Compound & Symmetry & Theory & Atomic volume [Å^3/atom] & experiment \\
\hline
HgCd4S5 & R3m & r2SCAN+rVV10 & 25.1 & - \\
BaHo$_2$Te$_4$ & Pnma & r2SCAN+rVV10 & 34.8 & volume = 34.70 Å³/atom (diffraction) \\
Na$_3$Mg$_2$SbS$_6$ & C2/m & r2SCAN+rVV10 & 19.8 & - \\
Ag$_6$CrF$_{12}$ & R$\bar{3}$ & DFT (r2SCAN) & 14.3 & - \\